{"compound": "rhombohedral ZnInAlO4", "space_group": "R3m, No. 160", "method": "r²SCAN+D3(BJ)", "E_f [eV per atom]": -2.3}
{"compound": "tetragonal Ca2ZnN2", "space_group": "I4/mmm, No. 139", "method": "PBE", "computed largest energy gap near the Fermi level [eV]": 0.742, "computed HOMO-LUMO energy gap ΔEHL [eV]": 0.742, "observed": "band gap = 1.6 eV (crystalline Ca2ZnN2, powder)"}
{"compound": "CsCl-type CsI", "space_group": "Pm-3m", "system": "(110) surface, 15.9 Å film", "method": "RPBE+D3(BJ)", "electron affinity [eV]": 1.2, "observed": "CsI (Pm-3m): electron affinity = 0.1 eV"}
{"compound": "monoclinic ZrTaMoWSi8", "space_group": "P2, No. 3", "method": "r2SCAN", "E_f [eV per atom]": -0.3}
{"compound": "Ca2AsBr", "space_group": "P3m1", "method": "PET-OMat-S (machine-learned potential)", "volume [Å3/atom]": 32}
{"compound": "orthorhombic Mg2ZnO3", "space_group": "Immm, No. 71", "method": "PBE", "unit-cell edge length a [Å]": 3.031, "lattice parameter b [Å]": 4.277, "c lattice constant [Å]": 9.077, "calculated density [g/cm^3]": 4.572, "average nearest-neighbor distance [Å]": 2.125, "shortest interatomic contact [Å]": 2.119}
{"compound": "RuIrCo3", "space_group": "Cm", "method": "r2SCAN", "remark": "doubtful: it includes the strain energy of another functional's geometry", "E_f [eV per atom]": 0.2}
{"compound": "Mo6CoAl", "space_group": "Pm-3", "method": "PBE", "unit-cell edge length a [Å]": 4.926, "calculated density [g/cm^3]": 9.189, "average nearest-neighbor distance [Å]": 2.529, "mean interatomic distance between cobalt and its 12 nearest neighbouring atoms [Å]": 2.752}
{"compound": "monoclinic As2Sb2S3Te3(010)", "space_group": "C2/m, No. 12", "system": "8.0 Å thick film", "method": "PBE", "average nearest-neighbor distance [Å]": 2.478, "slab thickness between the outermost nuclei [Å]": 9.653, "shortest interatomic contact [Å]": 2.344}
{"compound": "AgBiSCl2", "space_group": "Cmcm", "system": "Ge substituting for Bi, 1 in 6", "method": "LAK", "computed largest energy gap near the Fermi level [eV]": 1.589, "computed HOMO-LUMO energy gap ΔEHL [eV]": 0.000}
{"compound": "cubic Mn3ReNi8In4", "space_group": "Pm-3m, No. 221", "method": "PBE", "volume [Å3/atom]": 14}
{"compound": "CdCl2", "system": "two-dimensional structure", "method": "PBE+D3(BJ)", "ionization potential [eV]": 8.0}